First-principles data

According to r²SCAN+U, hematite (iron sesquioxide) has a volume of 10.1 Å3/atom. Experiment gives Fe2O3 (R-3c) a volume of 10.06 Å³/atom (diffraction).